First-principles data

Si [Ia-3] / GFN1-xTB (tight binding) / transverse elastic wave velocity in the polycrystal: 4.209 km s⁻¹ / Debye temperature from elastic constants: 511.5 K [measured: Debye temperature 517 K (polycrystal, calorimetric, low-temperature heat capacity); Si (Fd-3m): transverse speed of sound 5.84 km/s (approximate, anisotropic)]
In2GaP2As [Imm2] / DFT (PBE) / transverse elastic wave velocity in the polycrystal: 2.686 km s⁻¹ / Debye temperature from elastic constants: 301.4 K
LiReO4 [Fd-3m] / r2SCAN meta-GGA / transverse elastic wave velocity in the polycrystal: 1.506 km s⁻¹ / Debye temperature from elastic constants: 211.8 K
ordered Sc0.2Ga0.4Al0.4N [P1] / PET-OMat-S+D3(BJ) (machine-learned potential) / transverse elastic wave velocity in the polycrystal: 5.282 km s⁻¹ / Debye temperature from elastic constants: 824.4 K
MoMnN [P2/c] / PET-OMat-S (machine-learned potential) / transverse elastic wave velocity in the polycrystal: 3.283 km s⁻¹ / Debye temperature from elastic constants: 487.5 K
WRu3 [Pmmm] / DFT (PBEsol) / transverse elastic wave velocity in the polycrystal: 3.417 km s⁻¹ / Debye temperature from elastic constants: 470.9 K
Ga2AlPAs2 [I-4m2] / DFT (PBE) / transverse elastic wave velocity in the polycrystal: 3.202 km s⁻¹ / Debye temperature from elastic constants: 373.2 K
ScIn2GaO6 [R-3], ordered, space group R-3, 100% unlike pairs / SevenNet-0+D3(BJ) (machine-learned potential) / transverse elastic wave velocity in the polycrystal: 3.165 km s⁻¹ / Debye temperature from elastic constants: 463.1 K
Ru3Cu [Pmm2] / DFT (PBEsol) / transverse elastic wave velocity in the polycrystal: 3.190 km s⁻¹ / Debye temperature from elastic constants: 452.8 K
ordered InP0.5As0.5 [Pmn2_1] / r2SCAN meta-GGA / transverse elastic wave velocity in the polycrystal: 2.487 km s⁻¹ / Debye temperature from elastic constants: 274.9 K
rutile ferrous fluoride / DFT (PBE) / transverse elastic wave velocity in the polycrystal: 2.759 km s⁻¹ / Debye temperature from elastic constants: 398.0 K [measured: Debye temperature 298 K]
AlB2N2P [P3m1] / DFT (PBE) / transverse elastic wave velocity in the polycrystal: 6.396 km s⁻¹ / Debye temperature from elastic constants: 995.1 K
ordered Sn0.2Si0.8C [P3m1] / GFN1-xTB (tight binding) / transverse elastic wave velocity in the polycrystal: 5.411 km s⁻¹ / Debye temperature from elastic constants: 788.4 K
tetragonal WSi2 [I4/mmm] / DFT (PBE) / transverse elastic wave velocity in the polycrystal: 4.424 km s⁻¹ / Debye temperature from elastic constants: 605.7 K [measured: Debye temperature 625 K (single crystal, from elastic constants, from pulse-echo elastic constants at room temperature)]
TiMo [Cmmm] / DFT (PBEsol) / transverse elastic wave velocity in the polycrystal: 2.567 km s⁻¹ / Debye temperature from elastic constants: 346.6 K
CaSrO4 [C2/m] / DFT (PBEsol) / transverse elastic wave velocity in the polycrystal: 2.973 km s⁻¹ / Debye temperature from elastic constants: 416.5 K
ordered Hf0.5Zr0.5H2 [Imma] / PET-MAD-S 1.6 (machine-learned potential) (remark: doubtful: it relaxed to a cell whose proportions differ from the given one's by over 8%) / transverse elastic wave velocity in the polycrystal: 1.720 km s⁻¹ / Debye temperature from elastic constants: 278.4 K
Cr2MoN3 [P-62c] / SevenNet-l3i5 (machine-learned potential) / transverse elastic wave velocity in the polycrystal: 4.404 km s⁻¹ / Debye temperature from elastic constants: 708.7 K
CsSnI2Br [Imma], C2/m order / MACE-MPA-0 (machine-learned potential) / transverse elastic wave velocity in the polycrystal: 1.389 km s⁻¹ / Debye temperature from elastic constants: 128.5 K
CsAgO [Cmcm] / PBE+U+D3 / transverse elastic wave velocity in the polycrystal: 1.046 km s⁻¹ / Debye temperature from elastic constants: 112.6 K
In2AlN3 [Immm] / r2SCAN meta-GGA / transverse elastic wave velocity in the polycrystal: 4.122 km s⁻¹ / Debye temperature from elastic constants: 607.9 K
Ag3NbSe4 [Imm2] / PET-OMAD-S (machine-learned potential) / transverse elastic wave velocity in the polycrystal: 1.216 km s⁻¹ / Debye temperature from elastic constants: 137.4 K
barium aluminum niobate [Fm-3m] / DFT (PBEsol) / transverse elastic wave velocity in the polycrystal: 3.996 km s⁻¹ / Debye temperature from elastic constants: 568.1 K
Al2SeS [Pmn21] / DFT (PBE) / transverse elastic wave velocity in the polycrystal: 2.572 km s⁻¹ / Debye temperature from elastic constants: 290.2 K
wurtzite gallium(III) phosphide / GFN1-xTB (tight binding) / transverse elastic wave velocity in the polycrystal: 3.263 km s⁻¹ / Debye temperature from elastic constants: 382.3 K [measured: GaP (F-43m): transverse speed of sound 3.75 km/s; GaP (cubic, F-43m): Debye temperature 445 K (300 K)]
aluminium nitride / PET-OMAD-S+D3(BJ) (machine-learned potential) / transverse elastic wave velocity in the polycrystal: 5.991 km s⁻¹ / Debye temperature from elastic constants: 911.2 K [measured: transverse speed of sound 6333 m/s (wurtzite), Debye temperature 1150 K (298 K)]
ordered AlAs0.5Sb0.5 [P-4m2] / DFT (PBEsol) / transverse elastic wave velocity in the polycrystal: 2.890 km s⁻¹ / Debye temperature from elastic constants: 323.7 K
In2AuSb3 [Cc] / PET-OMat-S (machine-learned potential) / transverse elastic wave velocity in the polycrystal: 0.776 km s⁻¹ / Debye temperature from elastic constants: 81.12 K
ordered BeCdSe0.5Te1.5 [C2] / DFT (PBEsol) / transverse elastic wave velocity in the polycrystal: 2.099 km s⁻¹ / Debye temperature from elastic constants: 236.1 K
ordered Ti0.5Hf0.5Ge [P-6m2] / DFT (PBEsol) / transverse elastic wave velocity in the polycrystal: 2.583 km s⁻¹ / Debye temperature from elastic constants: 332.8 K
ordered Mg0.5Zn0.5Te0.25Se0.75 [Fmm2] / DFT (PBE) / transverse elastic wave velocity in the polycrystal: 2.130 km s⁻¹ / Debye temperature from elastic constants: 237.3 K
zinc indium selenide [Ama2] / SevenNet-0+D3(BJ) (machine-learned potential) / transverse elastic wave velocity in the polycrystal: 1.639 km s⁻¹ / Debye temperature from elastic constants: 182.7 K